First-principles data

We ran DFT-LDA on BiSb3Se2Te4 (space group R3m, no. 160) (-4.5% equibiaxial strain in (0001), other strain components zero) and found that its energy relative to the unstrained cell is 47.88 meV/atom and its mean in-plane stress, positive in tension is -6.222 GPa.
When a 2D sheet of As2S3 (+2% in-plane uniaxial strain perpendicular to the shortest lattice vector) is calculated with SCAN, the calculated band gap is 2.2 eV.
We ran Stillinger-Weber (force field) on ordered Cd0.5Hg0.5Te (space group P-4m2, no. 115) and found that its volume is 34 Å³/atom.
When Cd8STe7 (space group Pmmm) is calculated with DFT-LDA, the calculated band gap is 0.0 eV.
We ran DFT (PBE) on Ag2TaNbO6 (space group R3) and found that its mean electron mass is 0.85 m_e.
When WS2 (space group P63/mmc, no. 194) (+3.6% isotropic strain within the (0001) plane) is calculated with optB88-vdW, the lowest optical phonon at the zone centre (negative if imaginary) is 27.17 cm⁻¹.
We ran DFT (PBE) on beta-WSi2 and found that its volume is 14 Å³/atom. Measurements on WSi2 (I4/mmm) find a volume of 13.48 Å³/atom (diffraction).
When ZrTaSi4 (space group Amm2, no. 38) is calculated with revPBE, the density of states within about 0.2 eV of the Fermi level is 0.473 states/eV per atom.